{"compound": "Sc2Al3B3N8", "space_group": "Pm", "system": "at 8 GPa", "method": "DFT-PBEsol", "harmonic average of the effective mass of holes over crystal directions [m_0]": 1.308}
{"compound": "TlInBi2", "space_group": "P4/mmm", "method": "DFT-PBE", "remark": "doubtful", "average band velocity magnitude at EF [10⁵ m/s]": 6.088}
{"compound": "Fe2Co3PtNi2", "space_group": "Pmmm", "system": "-2% biaxial strain in the (001) plane", "method": "EAM (force field)", "volume per atom [Å³ per atom]": 11.3}
{"compound": "Zr3NbC4", "space_group": "R-3m", "method": "MACE-MPA-0 (machine-learned potential)", "E_form [eV per atom]": -0.81}
{"compound": "WTiSi2", "space_group": "P-6m2", "method": "MACE-MPA-0 (machine-learned potential)", "E_form [eV per atom]": -0.22}
{"compound": "Mo5B6", "space_group": "Cmmm", "system": "+1% biaxial strain in the (010) plane", "method": "PET-OMat-S (machine-learned potential)", "strain energy per atom [meV/atom]": 2.876, "mean in-plane stress σ∥ (positive = tensile) [GPa]": 4.838}
{"compound": "19H-carborundum", "experiment": "volume = 10.34 Å³/atom (diffraction)", "method": "Tersoff (force field)", "volume per atom [Å³ per atom]": 10.1}
{"compound": "chalcopyrite copper indium selenide", "space_group": "I-42d", "system": "+1.5% uniaxial strain along [110]", "experiment": "unstrained CuInSe2 (I-42d): volume = 24.30 Å³/atom (293 K, diffraction)", "method": "DFT-PBE", "volume per atom [Å³ per atom]": 25.6}
{"compound": "CaAl2HfO6", "space_group": "R32", "system": "at 12 GPa", "method": "DFT-PBEsol", "computed band gap [eV]": 4.01}
{"compound": "HfMoN2", "space_group": "P-6", "method": "WC", "volume per atom [Å³ per atom]": 11.5}
{"compound": "GaAlPSb", "space_group": "P3m1", "method": "PET-OMat-S (machine-learned potential)", "lowest Γ-point phonon frequency excluding acoustic modes (imaginary reported as negative) [1/cm]": 62.42}
{"compound": "MnPtTe2", "space_group": "P-3m1", "method": "MACE-MPA-0 (machine-learned potential)", "volume per atom [Å³ per atom]": 22.9}
{"compound": "AgAl3", "space_group": "C2/m", "system": "+0.8% biaxial strain in the (001) plane", "method": "DFT-PBEsol", "largest Al–ligand distance in the first coordination shell [Å]": 2.945, "strain along the (001) plane normal [%]": -0.733}
{"compound": "Ca2CdSnF8", "space_group": "P4mm", "method": "PBE+D3(BJ)", "volume per atom [Å³ per atom]": 15.0}
{"compound": "InGaAlN3", "space_group": "Cc", "method": "SevenNet-0+D3(BJ) (machine-learned potential)", "Debye characteristic temperature from elastic data [K]": 549.1}
{"compound": "Hf2SC MAX phase", "method": "DFT-PBE", "mean density of states in a window of roughly ±0.2 eV centred on EF [states/eV per atom]": 0.172}
{"compound": "InSi2N", "space_group": "P63/mmc", "method": "DFT-PBE", "E_form [eV per atom]": 0.48}
{"compound": "VSiC2", "space_group": "P3m1", "method": "PET-MAD-S 1.6 (machine-learned potential)", "E_form [eV per atom]": -0.14}
{"compound": "zinc monosulfide", "space_group": "P63mc", "system": "+1% biaxial strain in the (0001) plane", "experiment": "unstrained ZnS (phase not stated): electron mass = 0.28 m_e (300 K)", "method": "DFT-PBEsol", "effective mass of electrons [m_0]": 0.17}
{"compound": "Rb2AgBiCl6", "space_group": "Fm-3m", "method": "DFT (r2SCAN)", "effective mass of electrons [m_0]": 0.38}
{"compound": "L12 Fe3Pt", "space_group": "Pm-3m", "system": "+2.4% biaxial strain in the (001) plane", "experiment": "unstrained Fe3Pt (Pm-3m): volume = 14.49 Å³/atom (diffraction)", "method": "MACE-MPA-0 (machine-learned potential)", "volume per atom [Å³ per atom]": 13.1}
{"compound": "Ba2LaAu3O6", "space_group": "P4/mmm", "method": "r²SCAN+rVV10", "remark": "doubtful: it includes the strain energy of another functional's geometry", "E_form [eV per atom]": -1.79}
{"compound": "SnSi3O8", "space_group": "Cmmm", "method": "AM05", "computed direct gap Eg,dir [eV]": 3.047}
{"compound": "In2GeSiO7", "space_group": "Cm", "method": "SevenNet-0 (machine-learned potential)", "volume per atom [Å³ per atom]": 12.9}